Calculated properties

## Eu$_{2}$Zn$_{2}$GeSi in P-6m2, no. 187
r2SCAN results
theoretical E$_{gap}$: 0.0 eV

## SrCm$_{2}$O$_{4}$ in Cmcm, no. 63
HSE06 results
theoretical E$_{gap}$: 3.7 eV

## Cs$_{2}$NiCo$_{3}$F$_{12}$ in C2/m, no. 12
HSE06 results
theoretical E$_{gap}$: 1.5 eV

## Co$_{2}$GeO$_{4}$ in Fd-3m, no. 227
HSE06 results
theoretical E$_{gap}$: 3.3 eV
experiment: band gap = 3.16 eV (diffuse reflectance)